First-principles data

Task: estimate the PBE result for a nanosheet of Ta2NiS4.
Answer: electronic density of states near the Fermi level (within about 0.2 eV) 0.530 states/eV per atom

Q: What does LDA give for HfIn2CdO4 (space group P-3m1, No. 164) (remark: doubtful: it includes the strain energy of another functional's geometry)?
A: The E_f is -1.83 eV per atom.

Task: estimate the LDA result for SnZrSe4 (space group P-3m1, No. 164) (biaxially strained by -2% in the (0001) plane).
Answer: theoretical band-gap energy 0.00 eV

Task: estimate the PBEsol result for ScSi2NbO8 (space group I-4m2, No. 119) (constrained to the LuSi2NbO8 lattice).
Answer: average nearest-neighbor distance 1.720 Å and average of the 8 shortest interatomic distances from the Sc site 2.215 Å

Q: What does RPBE give for TaSi5C6 (space group P3m1, No. 156) (biaxially strained by +2% in the (0001) plane)?
A: The electronic density of states near the Fermi level (within about 0.4 eV) is 0.167 states/eV per atom.

Task: estimate the PBEsol result for Hg8STe7 (space group Pmmm).
Answer: average volume per atom 26.4 A^3/atom

Q: What does PBEsol give for CoRuSi2 (space group P4/mmm, No. 123) (biaxially strained by +3% in the (001) plane)?
A: The theoretical band-gap energy is 0.00 eV.

Q: What does PW91 give for SnSiO4 (space group P21, No. 4)?
A: The electron effective mass is 0.60 m₀.

Q: What does r2SCAN give for a nanosheet of gallium(II) telluride (remark: without LO-TO splitting)?
A: The highest-frequency Γ mode without LO–TO splitting is 290 cm⁻¹.

Q: What does PBEsol give for PtZr (space group Pm-3m)?
A: The electronic density of states near the Fermi level (within about 0.2 eV) is 0.982 states/eV per atom and the avg. Fermi velocity vF is 5.727 10⁵ m/s.

Task: estimate the PET-OMat-S (machine-learned potential) result for Fe3OsB4 (space group Pm, No. 6) (biaxially strained by +1% in the (001) plane).
Answer: average volume per atom 8.7 A^3/atom

Q: What does PBE give for NaLiBi2O6 (space group R32)?
A: The electron effective mass is 0.50 m₀.

Q: What does r2SCAN give for a nanosheet of BiScSb2Te6?
A: The orientationally averaged effective hole mass (harmonic average) is 0.775 m₀.

Task: estimate the PBEsol result for rock-salt cesium hydride.
Answer: average volume per atom 30.5 A^3/atom
Experiment gives it a volume of 32.40 Å³/atom (diffraction).

Q: What does r2SCAN give for a sheet of CaMg2Br6?
A: The electron affinity (EA) is 2.41 eV.

Q: What does PBEsol give for L21 Ni2FeSi?
A: The E_f is -0.32 eV per atom.

Task: estimate the rev-vdW-DF2 result for ScBN2 (space group P-3m1, No. 164) (constrained to the AlBN2 lattice).
Answer: average nearest-neighbor distance 1.789 Å and average of the 3 shortest interatomic distances from the Sc site 1.919 Å

Q: What does HSE06@PBE give for NbSe2Br2 (space group C2/m, No. 12) (biaxially strained by +2.4% in the (001) plane)?
A: The theoretical minimum direct band gap is 1.272 eV.

Task: estimate the GFN1-xTB (tight binding) result for Sn3Ge (space group P-4m2, No. 115) (-2.4% (001) biaxial strain, out-of-plane dimension fixed).
Answer: energy difference ΔE with respect to the unstrained lattice 15.71 meV atom⁻¹ and average of the two in-plane principal stresses (tension taken as positive) -3.574 GPa

Task: estimate the PBE result for B2 rubidium iodide.
Answer: average volume per atom 45.2 A^3/atom
Experiment gives RbI (Fm-3m) a volume of 49.21 Å³/atom (diffraction).

Task: estimate the PBEsol result for a sheet of TaVSe2S2 (on the lattice of TaSnSe2S2).
Answer: average nearest-neighbor distance 2.447 Å, thickness excluding van der Waals radii 2.861 Å and average of the 6 shortest interatomic distances from the V site 2.536 Å

Task: estimate the r2SCAN result for TiHfSr2O6 (space group Pmm2, No. 25) (biaxially strained by -1.5% in the (010) plane).
Answer: longest Ti bond length in the first coordination shell 2.110 Å and lattice strain perpendicular to the (010) planes 0.835 %

Q: What does MS2 give for cubic zirconium dioxide (space group Fm-3m, No. 225)?
A: The orientationally averaged effective hole mass (harmonic average) is 0.706 m₀.

Q: What does PET-OMat-S (machine-learned potential) give for ZnPb3S4 (space group R-3m, No. 166) (P = 2 GPa)?
A: The average volume per atom is 23.4 A^3/atom.

Task: estimate the PET-OMAD-S+D3(BJ) (machine-learned potential) result for Mg2CaSb2 (space group P-3m1, No. 164) (-0.5% axial strain in the [11-20] direction).
Answer: energy difference ΔE with respect to the unstrained lattice 0.159 meV atom⁻¹ and uniaxial stress σ (positive in tension) -0.375 GPa

Q: What does r2SCAN give for ZnCr3ScO8 (space group P63mc, No. 186)?
A: The largest single-site spin moment (m_max) is 2.470 μ_B.

Task: estimate the SevenNet-l3i5 (machine-learned potential) result for BiCuO2 (space group P4mm, No. 99).
Answer: second-order elastic constant C44 5.43 GPa, polycrystalline Poisson's ratio ν (Hill average) 0.387, longitudinal sound velocity vl (polycrystalline) 2.750 km/s, transverse acoustic velocity vT in polycrystalline form 1.179 km/s and Debye characteristic temperature from elastic data 161.8 K

Q: What does PBE give for TaHf (space group Cmmm, No. 65) (sheared by +1.5% between the [001] and [010] axes)?
A: The electronic density of states near the Fermi level (within about 0.2 eV) is 1.687 states/eV per atom, the avg. Fermi velocity vF is 4.031 10⁵ m/s, the energy difference ΔE with respect to the unstrained lattice is 0.241 meV atom⁻¹ and the shear stress component is 0.210 GPa.

Task: estimate the r²SCAN+D4 result for NaK3Te2O6 (space group P-3, No. 147) (biaxially strained by -3.6% in the (0001) plane).
Answer: theoretical minimum direct band gap 4.153 eV

Task: estimate the PET-OMat-S (machine-learned potential) result for NiCoPd2 (space group Fm-3m, No. 225) (P = 6 GPa).
Answer: average volume per atom 12.9 A^3/atom

Task: estimate the PBEsol result for zinc germanium nitride (space group Pna21, No. 33) (constrained to the ZnSiN2 lattice).
Answer: average nearest-neighbor distance 1.845 Å and average of the 4 shortest interatomic distances from the Ge site 1.815 Å

Q: What does PBE give for InAu (space group P4/mmm, No. 123) (+1% axial strain in the [001] direction) (remark: without LO-TO splitting)?
A: The highest-frequency Γ mode without LO–TO splitting is 82 cm⁻¹.